Simulation summary

| Formula | Symmetry | Case | Functional | Remark | Result | experiment |
|---|---|---|---|---|---|---|
| ordered SrIrZn₁.₅Cd₀.₅ | Pm | - | MACE-MPA-0 (machine-learned potential) | - | energy of formation -0.23 eV per atom | - |
| α-V2O5 | Pmmn | +4.5% uniaxial strain along [010], other dimensions held | DFT (PBEsol) | - | calculated band gap 1.83 eV | unstrained V2O5 (Pmmn): band gap 2.4 eV |
| Bi3AlTe6 | R3m | - | DFT-LDA | - | lowest optical phonon at the zone centre (negative if imaginary) 21.23 cm⁻¹ | - |
| Zn2VO4 | C2/m | - | HISS | - | largest spin moment on one atom 0.870 μB | - |
| CaSnSSe | Pmm2 | - | DFT (PBEsol) | - | energy of formation -1.28 eV per atom | - |
| HfZrTiS6 | Cm | - | r²SCAN+D3(BJ) | - | lowest optical phonon at the zone centre (negative if imaginary) 45.01 cm⁻¹ | - |
| CdN₆ | C2 | -1.2% [100] uniaxial strain | r2SCAN meta-GGA | - | longest distance from N to its first shell of neighbours 1.201 Å; mean transverse strain 0.222 % | - |
| RhCu₂Zn₃ | P4/mmm | - | DFT (PBEsol) | without LO-TO splitting | top optical phonon 228 cm⁻¹ | - |
| RhCo4 | R-3m | - | r2SCAN meta-GGA | - | volume 11.6 Å³ per atom | - |
| Na₂SnTeO₆ | R3 | - | r²SCAN+D3(BJ) | - | mean electronic relative permittivity 3.094; long-wavelength refractive index (mean over directions) 1.759; birefringence (extraordinary less ordinary index) -0.198 | - |
| Sc₄PdAu₃Ag₄ | Imm2 | - | r2SCAN meta-GGA | - | volume 18.2 Å³ per atom | - |
| chalcopyrite ZGP | I4̄2d | biaxially strained by -1% in the (001) plane | AM05 | - | calculated smallest direct gap 1.440 eV | unstrained ZnGeP2 (chalcopyrite, I-42d): smallest direct gap 2.37 eV (300 K, A transition, pseudodirect material) |
| BaSn₂ | P6₃/mmc | - | TM | - | volume 34.7 Å³ per atom | BaSn2 (P-3m1): volume 34.65 Å³/atom (293 K, diffraction) |
| AgBGeO₄ | I4̄ | - | r2SCAN meta-GGA | - | energy of formation -1.66 eV per atom | - |
| NbPd₂ | Immm | biaxially strained by -2% in the (100) plane | rVV10 | - | volume 16.1 Å³ per atom | - |
| TaNbCo | Fmmm | - | r2SCAN meta-GGA | - | electron-phonon coupling constant λ 0.565; electrons' mean free path at 300 K 2.795 nm | - |
| LuB2C2 | P4/mbm | - | DFT (PBEsol) | - | energy of formation -0.44 eV per atom | - |
| alpha-NaFeO2-type SrHfN₂ | - | - | PET-OMAD-S (machine-learned potential) | - | elastic constant C44 113.1 GPa; Poisson's ratio (Hill average) 0.205; longitudinal speed of sound in a polycrystal 6.072 km/s; transverse speed of sound in a polycrystal 3.699 km/s; elastic Debye temperature 505.6 K | - |
| WPt₃ | P4/mmm | - | optB88-vdW | - | density of states within about 0.2 eV of the Fermi level 0.790 states/eV per atom; mean Fermi velocity 4.998 10⁵ m/s | - |
| Cs₂TeN₂ | R3̄m | - | DFT-LDA | - | volume 31.5 Å³ per atom | - |
| BeAgAuSiS₄ | I4̄ | - | EV93 | - | mean electron mass 0.28 electron masses | - |
| Mg6GeO8 | Fm-3m | - | DFT (PBEsol) | doubtful | hole mass (harmonic mean over directions) 1.135 m_e | - |
| HfNbC₂ | R3̄m | - | DFT-LDA | - | density of states within about 0.2 eV of the Fermi level 0.310 states/eV per atom; mean Fermi velocity 6.448 10⁵ m/s | - |
| CdZn₂STe₂ | I4̄m2 | +3% [001] uniaxial strain | Stillinger-Weber (force field) | without LO-TO splitting | top optical phonon 407 cm⁻¹ | - |
| CaLaAsSe | R3m | - | r2SCAN meta-GGA | - | hole mass (harmonic mean over directions) 0.681 m_e | - |
| MnNb₂O₆ (manganese(II) niobate) | C2/m | - | TASK | - | net moment 0.56 μB per atom | - |
| KVOBr3Cl | P1 | +0.75% biaxial strain in the (001) plane | DSH | - | calculated smallest direct gap 3.615 eV | - |
| rhombohedral perovskite lanthanum gallium oxide | - | +3.6% [11̄00] uniaxial strain | r2SCAN meta-GGA | - | lowest optical phonon at the zone centre (negative if imaginary) 36.83 cm⁻¹; mean electronic relative permittivity 4.671; long-wavelength refractive index (mean over directions) 2.161 | - |
| Pt₂Te | P6₃/mmc | +3% [11̄00] uniaxial strain | HSE06 hybrid DFT | - | calculated band gap 0.00 eV | - |
| LiNbO3-type MgTiO3 | R3c | +2% biaxial strain in the (10-10) plane | r2SCAN meta-GGA | - | volume 10.5 Å³ per atom | unstrained MgTiO3 (R-3): volume 10.26 Å³/atom (diffraction) |
| YGaO3 | R32 | - | r²SCAN+D3(BJ)-ATM | without LO-TO splitting | top optical phonon 655 cm⁻¹ | - |
| FrPtF₆ | R3̄m | - | DFT (PBEsol) | - | elastic constant C33 15.69 GPa; elastic constant C44 4.58 GPa; Poisson's ratio (Hill average) 0.343; longitudinal speed of sound in a polycrystal 1.600 km/s; transverse speed of sound in a polycrystal 0.782 km/s; elastic Debye temperature 97.43 K | - |